Simulation summary

When GaAlNP [P3m1] (biaxial ε∥ = +2%, (0001) plane) is calculated with DFT-LDA, the lowest optical-branch frequency at the BZ center (negative for an imaginary mode) is 115.9 cm⁻¹.
In the lab, GaP (F-43m) shows an electronic permittivity of 9.11. In the lab, GaP (sphalerite, F-43m) shows a refractive index of 3.37. When wurtzite GaP [P63mc] is calculated with r2SCAN meta-GGA, the lowest optical-branch frequency at the BZ center (negative for an imaginary mode) is 81.84 cm⁻¹, the average high-frequency dielectric constant is 9.189 and the orientationally averaged refractive index in the long-wavelength limit is 3.031.